DFT results

monoclinic AgBS2 (space group C2/c), (001) in-plane biaxial strain of -3% | HSE06+D3 | lowest zone-centre optic mode frequency (negative when imaginary) 48.05 cm^-1
BaScSiF (space group P4/nmm) | r²SCAN | cell volume per atom 25 Å³/atom
tetragonal ordered Cs2S0.5Se0.5 (space group P4/mmm) | PBEsol | εs 7
orthorhombic Ti4C3Si (space group Pmm2) | optB88-vdW | density of states N(E) averaged over approximately EF ± 0.2 eV 0.469 states/eV per atom
In2Al2PSb3 (space group R3m), -3% biaxial strain in the (0001) plane, other dimensions held | PBEsol | lowest zone-centre optic mode frequency (negative when imaginary) 22.24 cm^-1
orthorhombic Sc3AlSi2 (scandium aluminum silicide) (space group Immm), +3.38% shear, axes [100] and [010] | HSE06 | density of states N(E) averaged over approximately EF ± 0.2 eV 0.448 states/eV per atom | strain energy per atom 7.118 meV/atom | shear stress 3.611 GPa
tetragonal ScW2Si2 (scandium tungsten silicide) (space group P4/mbm) | r²SCAN | density of states N(E) averaged over approximately EF ± 0.2 eV 0.546 states/eV per atom
rhombohedral Cu2NiO2 (copper nickel oxide) (space group R-3m) | PBEsol | cell volume per atom 10 Å³/atom
HfSc3Ta4Ga4 (space group I4mm), -4.5% uniaxial strain along [100] | r²SCAN | unit cell dimension c 15.07 Å | ρ 9.808 g/cm³ | average nearest-neighbour interatomic distance 2.693 Å | minimum first-shell coordination distance d_min of Sc 2.716 Å | maximum first-shell Sc–neighbour separation r_max 2.900 Å | average transverse strain 0.700 %
cubic intermetallic NbNiCuIn (space group F-43m) | HSE06 | calculated band gap 0.0 eV
Mo2AlC (space group P63/mmc), on the lattice of Ta2AlC | PET-OMat-S (machine-learned potential) | lowest zone-centre optic mode frequency (negative when imaginary) 56.23 cm^-1
15R-SiC, (11-20) in-plane biaxial strain of -0.8% | PBEsol (remark: without LO-TO splitting) | highest Γ-point phonon frequency 940 cm^-1; vs observed: unstrained SiC (15R, R3m): highest zone-centre phonon 965 cm⁻¹ (Raman)
HfCu4Zn (space group F-43m) | LDA+U | density of states N(E) averaged over approximately EF ± 0.2 eV 0.194 states/eV per atom
BIBO (BiB3O6) | r²SCAN | calculated band gap 4.4 eV; vs observed: band gap 4.55 eV (single crystal)
Cs2NaTaSe4 (space group I-42m) | MACE-MPA-0+D3(BJ) (machine-learned potential) (remark: without LO-TO splitting) | highest Γ-point phonon frequency 267 cm^-1
SrAg6F8 (space group R-3) | LDA (remark: doubtful: it includes the strain energy of another functional's geometry) | ΔEf -1.5 eV atom⁻¹